Relaxed structures from a DFT study of Cd on Ga's site in GaSb (F-43m)

They can include metastable forms and reference structures, such as a clean host or a free molecule. Learned potentials proposed many of the starting structures, and made any amorphous part.

A periodic cell (CdGa26Sb27, charge -1), relaxed in r2SCAN+rVV10:
54
Lattice="9.157 0 -9.157 0 9.157 -9.157 9.157 9.157 0" pbc="T T T"
Ga 12.215 12.215 -18.291
Ga 15.261 15.259 -18.288
Sb 13.736 13.733 -16.794
Sb 10.729 10.733 -16.743
Sb 16.738 16.748 -16.736
Ga 12.21 9.178 -15.259
Ga 9.18 12.212 -15.257
Ga 15.255 12.209 -15.253
Ga 12.211 15.25 -15.261
Ga 18.291 15.259 -15.255
Ga 15.25 18.292 -15.249
Sb 10.682 7.632 -13.741
Sb 7.628 10.688 -13.742
Sb 13.734 10.671 -13.736
Sb 10.677 13.733 -13.737
Sb 16.793 13.735 -13.735
Sb 13.734 16.784 -13.736
Ga 12.208 6.111 -12.204
Ga 9.156 9.158 -12.214
Ga 15.262 9.179 -12.209
Ga 6.111 12.211 -12.202
Ga 12.217 12.209 -12.217
Ga 18.292 12.213 -12.214
Ga 9.184 15.255 -12.209
Ga 15.261 15.252 -12.209
Ga 12.221 18.292 -12.218
Sb 10.684 4.574 -10.685
Sb 7.63 7.629 -10.684
Sb 13.745 7.633 -10.681
Sb 4.572 10.687 -10.685
Sb 10.685 10.686 -10.685
Sb 16.74 10.737 -10.729
Sb 7.633 13.747 -10.679
Sb 13.734 13.735 -10.679
Sb 10.733 16.747 -10.732
Cd 9.157 0.007 -9.157
Ga 9.157 6.096 -9.156
Ga 6.1 9.157 -9.157
Ga 12.215 9.156 -9.155
Ga 9.16 12.213 -9.153
Ga 15.253 12.216 -9.178
Ga 12.214 15.259 -9.178
Sb 7.628 4.574 -7.628
Sb 4.572 7.633 -7.631
Sb 10.683 7.629 -7.629
Sb 7.628 10.685 -7.628
Sb 13.741 10.686 -7.629
Sb 10.682 13.75 -7.63
Ga 6.111 6.112 -6.104
Ga 9.158 9.157 -6.097
Ga 12.206 12.21 -6.108
Sb 4.579 4.582 -4.578
Sb 7.635 7.633 -4.566
Sb 10.685 10.686 -4.571

A periodic cell (CdGa63Sb64, charge -1), relaxed in r2SCAN+rVV10:
128
Lattice="-12.2093 0 12.2093 0 12.2093 12.2093 -12.2093 12.2093 0" pbc="T T T"
Sb -4.577 4.579 4.578
Sb -7.633 7.635 4.577
Sb -10.687 10.687 4.565
Sb -13.736 13.735 4.568
Ga -6.104 -0.002 6.105
Ga -6.105 6.106 6.105
Ga -9.164 9.165 6.099
Ga -12.21 12.209 6.097
Ga -15.255 15.256 6.101
Sb -7.631 4.579 7.632
Sb -10.683 7.632 7.629
Sb -4.576 7.635 7.633
Sb -13.734 10.686 7.63
Sb -7.628 10.685 7.629
Sb -16.789 13.738 7.63
Sb -10.685 13.735 7.63
Sb -13.736 16.792 7.63
Ga -9.163 6.101 9.163
Ga -12.211 9.155 9.156
Ga -6.099 9.165 9.165
Ga -15.263 12.207 9.156
Ga -9.155 12.21 9.155
Ga -18.317 15.256 9.164
Ga -12.208 15.263 9.155
Ga -15.253 18.321 9.165
Sb -10.683 4.57 10.684
Sb -13.733 7.63 10.685
Sb -7.628 7.632 10.683
Sb -16.789 10.686 10.684
Sb -10.683 10.684 10.683
Sb -4.565 10.686 10.688
Sb -19.851 13.736 10.683
Sb -13.736 13.738 10.683
Sb -7.629 13.735 10.686
Sb -16.788 16.792 10.682
Sb -10.684 16.791 10.685
Sb -13.731 19.857 10.687
Cd -12.209 0.005 12.209
Ga -12.209 6.095 12.21
Ga -15.263 9.155 12.208
Ga -9.155 9.155 12.211
Ga -18.322 12.209 12.209
Ga -12.209 12.209 12.209
Ga -6.096 12.209 12.211
Ga -21.351 15.276 12.235
Ga -15.263 15.263 12.211
Ga -9.155 15.263 12.208
Ga -18.312 18.314 12.213
Ga -12.209 18.322 12.21
Ga -15.271 21.356 12.239
Sb -13.735 4.57 13.736
Sb -16.79 7.631 13.736
Sb -10.684 7.631 13.734
Sb -19.853 10.687 13.732
Sb -13.736 10.684 13.736
Sb -7.63 10.686 13.735
Sb -16.789 13.735 13.734
Sb -10.683 13.738 13.736
Sb -4.567 13.735 13.737
Sb -19.826 16.803 13.735
Sb -13.734 16.791 13.735
Sb -7.63 16.792 13.737
Sb -16.8 19.829 13.736
Sb -10.686 19.856 13.733
Sb -22.839 13.795 13.786
Sb -13.788 22.848 13.79
Ga -15.256 6.101 15.256
Ga -18.319 9.165 15.255
Ga -12.208 9.155 15.263
Ga -21.358 12.235 15.27
Ga -15.263 12.21 15.264
Ga -9.156 12.207 15.263
Ga -24.394 15.273 15.274
Ga -18.316 15.261 15.265
Ga -12.21 15.263 15.264
Ga -6.101 15.256 15.255
Ga -21.366 18.31 15.263
Ga -15.264 18.314 15.265
Ga -9.165 18.32 15.254
Ga -18.315 21.362 15.263
Ga -12.238 21.356 15.272
Ga -15.278 24.39 15.279
Sb -13.736 7.632 16.791
Sb -16.79 10.685 16.79
Sb -10.684 10.685 16.789
Sb -19.829 13.734 16.799
Sb -13.733 13.735 16.79
Sb -7.63 13.738 16.789
Sb -22.895 16.801 16.8
Sb -16.787 16.787 16.789
Sb -10.682 16.792 16.789
Sb -19.841 19.839 16.786
Sb -13.733 19.828 16.802
Sb -16.804 22.891 16.804
Ga -15.254 9.166 18.32
Ga -18.313 12.217 18.315
Ga -12.208 12.209 18.323
Ga -21.364 15.262 18.311
Ga -15.263 15.261 18.318
Ga -9.164 15.256 18.318
Ga -24.414 18.313 18.315
Ga -18.314 18.312 18.314
Ga -12.214 18.312 18.315
Ga -21.364 21.362 18.313
Ga -15.263 21.361 18.314
Sb -16.796 13.733 19.832
Sb -19.84 16.786 19.841
Sb -13.733 16.8 19.83
Sb -22.891 19.828 19.826
Sb -16.786 19.839 19.842
Sb -19.823 22.891 19.824
Sb -13.731 10.686 19.854
Sb -10.682 13.734 19.852
Ga -15.268 12.234 21.36
Ga -18.311 15.261 21.365
Ga -12.233 15.273 21.355
Ga -21.363 18.314 21.364
Ga -15.262 18.31 21.366
Ga -24.388 21.355 21.356
Ga -18.313 21.361 21.365
Ga -21.349 24.389 21.35
Sb -13.787 13.794 22.843
Sb -22.838 22.847 22.839
Sb -16.8 16.802 22.895
Sb -19.826 19.828 22.895
Ga -15.276 15.275 24.395
Ga -18.314 18.313 24.415
Ga -21.356 21.356 24.391

A periodic cell (CdGa26Sb27, charge -1), relaxed in HSE06:
54
Lattice="9.157 0 -9.157 0 9.157 -9.157 9.157 9.157 0" pbc="T T T"
Ga 12.212 12.208 -18.287
Ga 15.263 15.26 -18.281
Sb 13.731 13.733 -16.794
Sb 10.723 10.727 -16.747
Sb 16.749 16.755 -16.746
Ga 12.209 9.183 -15.262
Ga 9.183 12.207 -15.259
Ga 15.256 12.208 -15.256
Ga 12.21 15.253 -15.26
Ga 18.284 15.26 -15.26
Ga 15.256 18.285 -15.255
Sb 10.681 7.632 -13.751
Sb 7.626 10.686 -13.747
Sb 13.735 10.674 -13.736
Sb 10.676 13.731 -13.739
Sb 16.793 13.733 -13.732
Sb 13.735 16.788 -13.735
Ga 12.205 6.114 -12.203
Ga 9.156 9.156 -12.218
Ga 15.263 9.183 -12.206
Ga 6.112 12.21 -12.201
Ga 12.214 12.208 -12.215
Ga 18.288 12.209 -12.211
Ga 9.19 15.259 -12.208
Ga 15.261 15.254 -12.209
Ga 12.215 18.285 -12.214
Sb 10.686 4.567 -10.685
Sb 7.63 7.633 -10.682
Sb 13.752 7.631 -10.679
Sb 4.566 10.686 -10.687
Sb 10.682 10.684 -10.681
Sb 16.746 10.73 -10.723
Sb 13.737 13.734 -10.678
Sb 7.633 13.756 -10.681
Sb 10.723 16.755 -10.722
Cd 9.157 0.01 -9.156
Ga 9.157 6.093 -9.157
Ga 6.095 9.157 -9.156
Ga 12.22 9.156 -9.155
Ga 9.158 12.219 -9.155
Ga 15.258 12.211 -9.182
Ga 12.21 15.26 -9.185
Sb 7.628 4.568 -7.628
Sb 4.564 7.631 -7.631
Sb 10.682 7.632 -7.631
Sb 7.633 10.684 -7.63
Sb 13.747 10.687 -7.626
Sb 10.683 13.755 -7.63
Ga 6.111 6.114 -6.106
Ga 9.159 9.155 -6.092
Ga 12.205 12.21 -6.108
Sb 4.579 4.585 -4.576
Sb 7.634 7.632 -4.56
Sb 10.687 10.687 -4.565

A periodic cell (CdGa26Sb27, net moment 1 μB), relaxed in HSE06:
54
Lattice="9.157 0 -9.157 0 9.157 -9.157 9.157 9.157 0" pbc="T T T"
Ga 12.212 12.221 -18.291
Ga 15.251 15.257 -18.3
Sb 13.731 13.729 -16.786
Sb 10.728 10.722 -16.741
Sb 16.732 16.716 -16.729
Ga 12.213 9.184 -15.256
Ga 9.179 12.22 -15.259
Ga 15.256 12.212 -15.255
Ga 9.145 6.1 -15.247
Sb 10.685 7.631 -13.74
Sb 7.634 10.685 -13.738
Sb 13.735 10.672 -13.735
Sb 10.683 13.729 -13.74
Sb 16.785 13.73 -13.731
Sb 13.734 16.778 -13.736
Ga 6.109 6.111 -12.204
Ga 12.207 6.114 -12.204
Ga 9.16 9.16 -12.212
Ga 15.259 9.183 -12.213
Ga 12.214 12.212 -12.215
Ga 18.292 12.223 -12.212
Ga 9.172 15.257 -12.22
Sb 10.684 4.569 -10.684
Sb 7.634 7.632 -10.679
Sb 13.743 7.632 -10.683
Sb 4.575 10.685 -10.678
Sb 10.684 10.683 -10.684
Sb 16.741 10.724 -10.73
Sb 7.633 13.738 -10.681
Sb 13.739 13.729 -10.686
Sb 10.741 16.715 -10.738
Cd 9.157 0.006 -9.157
Ga 3.067 6.1 -9.166
Ga 9.157 6.099 -9.156
Ga 6.101 9.16 -9.153
Ga 12.213 9.159 -9.158
Ga 9.159 12.215 -9.155
Ga 15.257 12.223 -9.178
Sb 7.629 4.569 -7.629
Sb 4.573 7.631 -7.627
Sb 10.678 7.631 -7.634
Sb 7.63 10.683 -7.628
Sb 13.739 10.684 -7.634
Sb 10.684 13.738 -7.629
Ga 6.099 0.006 -6.098
Ga 3.053 3.059 -6.103
Ga 6.11 6.114 -6.105
Ga 12.205 6.108 -6.109
Ga 9.156 9.16 -6.099
Sb 4.579 4.581 -4.576
Sb 7.63 7.631 -4.571
Sb 10.68 10.685 -4.574
Ga 3.059 0.006 -3.056
Ga 6.108 3.059 -3.049

A periodic cell (CdGa26Sb27, charge -1), relaxed in DD-RSH-CAM:
54
Lattice="9.157 0 -9.157 0 9.157 -9.157 9.157 9.157 0" pbc="T T T"
Ga 12.215 12.215 -18.291
Ga 15.261 15.259 -18.288
Sb 13.736 13.733 -16.794
Sb 10.729 10.733 -16.743
Sb 16.738 16.748 -16.736
Ga 12.21 9.178 -15.259
Ga 9.18 12.212 -15.257
Ga 15.255 12.209 -15.253
Ga 12.211 15.25 -15.261
Ga 18.291 15.259 -15.255
Ga 15.25 18.292 -15.249
Sb 10.682 7.632 -13.741
Sb 7.628 10.688 -13.742
Sb 13.734 10.671 -13.736
Sb 10.677 13.733 -13.737
Sb 16.793 13.735 -13.735
Sb 13.734 16.784 -13.736
Ga 12.208 6.111 -12.204
Ga 9.156 9.158 -12.214
Ga 15.262 9.179 -12.209
Ga 6.111 12.211 -12.202
Ga 12.217 12.209 -12.217
Ga 18.292 12.213 -12.214
Ga 9.184 15.255 -12.209
Ga 15.261 15.252 -12.209
Ga 12.221 18.292 -12.218
Sb 10.684 4.574 -10.685
Sb 7.63 7.629 -10.684
Sb 13.745 7.633 -10.681
Sb 4.572 10.687 -10.685
Sb 10.685 10.686 -10.685
Sb 16.74 10.737 -10.729
Sb 7.633 13.747 -10.679
Sb 13.734 13.735 -10.679
Sb 10.733 16.747 -10.732
Cd 9.157 0.007 -9.157
Ga 9.157 6.096 -9.156
Ga 6.1 9.157 -9.157
Ga 12.215 9.156 -9.155
Ga 9.16 12.213 -9.153
Ga 15.253 12.216 -9.178
Ga 12.214 15.259 -9.178
Sb 7.628 4.574 -7.628
Sb 4.572 7.633 -7.631
Sb 10.683 7.629 -7.629
Sb 7.628 10.685 -7.628
Sb 13.741 10.686 -7.629
Sb 10.682 13.75 -7.63
Ga 6.111 6.112 -6.104
Ga 9.158 9.157 -6.097
Ga 12.206 12.21 -6.108
Sb 4.579 4.582 -4.578
Sb 7.635 7.633 -4.566
Sb 10.685 10.686 -4.571

A periodic cell (CdGa26Sb27, net moment 1 μB), relaxed in DD-RSH-CAM:
54
Lattice="9.157 0 -9.157 0 9.157 -9.157 9.157 9.157 0" pbc="T T T"
Ga 12.212 12.221 -18.292
Ga 15.251 15.257 -18.3
Sb 13.731 13.729 -16.787
Sb 10.729 10.722 -16.741
Sb 16.731 16.716 -16.728
Ga 12.213 9.183 -15.257
Ga 9.178 12.22 -15.259
Ga 15.256 12.212 -15.255
Ga 9.145 6.1 -15.247
Sb 10.685 7.63 -13.741
Sb 7.634 10.685 -13.738
Sb 13.735 10.672 -13.735
Sb 10.683 13.728 -13.74
Sb 16.785 13.73 -13.731
Sb 13.734 16.779 -13.736
Ga 6.109 6.111 -12.204
Ga 12.208 6.114 -12.204
Ga 9.159 9.16 -12.213
Ga 15.259 9.182 -12.213
Ga 12.214 12.212 -12.215
Ga 18.293 12.222 -12.212
Ga 9.172 15.256 -12.22
Sb 10.684 4.568 -10.685
Sb 7.635 7.632 -10.678
Sb 13.743 7.631 -10.683
Sb 4.575 10.686 -10.678
Sb 10.684 10.682 -10.684
Sb 16.74 10.725 -10.73
Sb 7.632 13.739 -10.681
Sb 13.739 13.73 -10.686
Sb 10.742 16.715 -10.74
Cd 9.157 0.004 -9.157
Ga 3.066 6.1 -9.166
Ga 9.157 6.098 -9.156
Ga 6.101 9.16 -9.153
Ga 12.214 9.159 -9.158
Ga 9.159 12.215 -9.155
Ga 15.257 12.222 -9.177
Sb 7.629 4.569 -7.629
Sb 4.573 7.631 -7.627
Sb 10.678 7.631 -7.634
Sb 7.63 10.683 -7.628
Sb 13.739 10.685 -7.634
Sb 10.684 13.738 -7.629
Ga 6.099 0.006 -6.097
Ga 3.053 3.059 -6.103
Ga 6.11 6.114 -6.105
Ga 12.205 6.108 -6.109
Ga 9.156 9.16 -6.099
Sb 4.579 4.581 -4.576
Sb 7.631 7.631 -4.57
Sb 10.68 10.685 -4.574
Ga 3.059 0.006 -3.056
Ga 6.108 3.059 -3.049
